We ran PET-MAD (a learned potential that was trained on r²SCAN), at its own relaxed structure and not DFT's on Heusler Pd2ZrSn and found that its ΔE_f is -0.75 eV atom⁻¹.

When Ba6Al4(B6O13)(B6O14)(BO3)2 (space group P-1) is calculated with PBE0, the calculated VBM–CBM gap is 7.01 eV.

When gamma'-molybdenum monocarbide is calculated with revTPSS, the atomic volume is 10.3 A^3/atom.

We ran optB88-vdW on rock-salt LaS (space group Fm-3m) (remark: the same as without the splitting, since it is a metal in optB88-vdW) and found that its NAC-corrected ω_max at Γ is 259 cm^-1.

When Ba2YInSe5 (space group Cmc21) is calculated with HSE06+D3, the calculated VBM–CBM gap is 2.06 eV. Experiment gives it a band gap of 2.31 eV (powder, diffuse reflectance).

We ran PBE+D3 on aluminum antimonide and found that its TO phonon frequency at Γ is 316 cm^-1. In experiments on it, the zone-centre TO phonon is 318 cm⁻¹ (zincblende, 298 K).

When mercury indium selenide (space group I-4) is calculated with vdW-DF3-opt2, the atomic volume is 28.7 A^3/atom. Experimentally, it has a volume of 28.00 Å³/atom (diffraction).

When CuHg(SeO3)2 (space group P21/c) (based on the r2SCAN crystal structure) is calculated with r²SCAN with independent particles and HSE06's gap, where absorption reaches 1 per μm, the calculated opt. band gap is 3.92 eV.

We ran revTPSS on wolframite-type nickel tungstate (remark: in its own antiferromagnetic order) and found that its magnetic moment per atom is 0.00 μB/atom.

When cesium silver bismuth bromide (space group Fm-3m) is calculated with HSEsol (remark: the highest polar mode's), the TO phonon frequency at Γ is 142 cm^-1.

We ran r²SCAN on LBO (LiB3O5) (space group Pna21) and found that its calculated VBM–CBM gap is 7.18 eV. Experiment gives it an optical gap of 8.0 eV (single crystal, absorption edge at 155 nm).

When orthorhombic barium bromide (space group Pnma) is calculated with RPBE, the atomic volume is 39.2 A^3/atom. Experimentally, it has a volume of 33.90 Å³/atom (diffraction).

We ran r²SCAN+rVV10 on cobalt monophosphide (space group Pnma) and found that its atomic volume is 11.2 A^3/atom. Measurements on CoP (Pnma) find a volume of 11.66 Å³/atom (diffraction).

We ran optB86b-vdW on FeSi-type cobalt monosilicide and found that its atomic volume is 10.8 A^3/atom.

We ran vdW-DF3-opt2 on manganese bismuth telluride (space group R-3m) and found that its bulk elastic modulus is 35 GPa.

When wurtzite CdSe (space group P63mc) is calculated with rVV10 (remark: without LO-TO splitting), the maximum zone-center phonon frequency (no LO-TO splitting) is 176 cm^-1.

When LiTi2O4 spinel is calculated with BLYP, the magnetic moment per atom is 0.00 μB/atom.

We ran r²SCAN-L on 413 MAX phase AlTi4N3 (remark: the same as without the splitting, since it is a metal in r²SCAN-L) and found that its NAC-corrected ω_max at Γ is 605 cm^-1.

We ran vdW-DF3-opt2 on alpha-dysprosium (remark: 4f moments left out) and found that its m_spin(Dy) is 0.00 Bohr magnetons. As measured, Dy (P63/mmc) has an ordered moment of 9.5 μB (for Dy, same in ferromagnetic and helical states, neutron diffraction).

When hexagonal close-packed zinc is calculated with SCAN, the effective isotropic shear modulus μ is 46.7 GPa, the orientation-averaged Young's modulus is 117 GPa, the effective isotropic Poisson ratio is 0.253, the elastic stiffness constant C11 is 229 GPa, the elastic stiffness constant C12 is 60.4 GPa and the elastic stiffness constant C13 is 59.6 GPa. In the lab, it shows a shear modulus of 37.3 GPa (hcp), a Young's modulus of 105 GPa (hcp), a Poisson's ratio of 0.25 (rolled), a C11 of 163.7 GPa (single crystal, 300 K), a C12 of 34.2 GPa (hcp, single crystal, 298 K) and a C13 of 50.1 GPa (hcp).

We ran OFR2 on Ni2HfGa (space group Fm-3m) and found that its ΔE_f is -0.55 eV atom⁻¹.

We ran vdW-DF3-opt2 on C15 ZrMo2 and found that its a-axis lattice constant is 7.563 Å. As measured, ZrMo2 (Fd-3m) has a = 7.581 Å (MgCu2 type).

We ran r²SCAN+D4 on erbium phosphate (space group I41/amd) (remark: the highest of several in any direction) and found that its wavenumber of the LO mode at the zone centre is 1197 cm^-1.

When rutile ZnF2 (space group P42/mnm) is calculated with revPBE, the a-axis lattice constant is 4.875 Å and the lattice parameter c is 3.196 Å. As measured, ZnF2 (P42/mnm) has a = 4.711, c = 3.132 Å (rutile).